Calculations on CaZrP<sub>2</sub>O<sub>8</sub> in P-3m1, no. 164 with LDA yield a bulk modulus of 99 GPa. Calculations on NbW<sub>2</sub>Pt<sub>3</sub> in P4/mmm, no. 123 with vdW-DF3-opt2 yield a formation energy of -0.4 eV/atom. Calculations on Bi<sub>3</sub>SbSe<sub>3</sub>Te<sub>3</sub> in R3m, no. 160 with PET-MAD-S 1.6+D3(BJ) (machine-learned potential) yield a formation energy of -0.3 eV/atom. With r2SCAN, we obtain for Sr2In2O5 in C2/m a lattice constant a of 11.62 Å, a lattice constant b of 4.124 Å, a lattice constant c of 6.694 Å, a density of 6.043 g/cm³, a mean distance to the nearest neighbour of 2.223 Å and a β of the conventional cell of 123.8 °. With PBEsol, we obtain for Rb6Au4BrCl in I4/mmm a lowest optical phonon at the zone centre (negative if imaginary) of 11.01 cm⁻¹. With PBEsol, we obtain for Mg4Hg2Te3S3 in P1 a highest zone-centre vibration of the computed cell of 350.5 cm⁻¹ and an energy of mixing from Mg2HgTe3 and Mg2HgS3 in the Cc structure of 43.39 meV/atom. With r2SCAN, we obtain for NbS in Cm, no. 8 a volume of 17 Å³/atom. When NbS (P-6m2) is measured, the volume is 15.55 Å³/atom (diffraction). Calculations on rocksalt InAs in Fm-3m, no. 225 (under biaxial strain of -1% in the (001) plane) with HISS yield a theoretical band gap of 0.0 eV. Experiment gives unstrained InAs (F-43m) a band gap of 0.36 eV.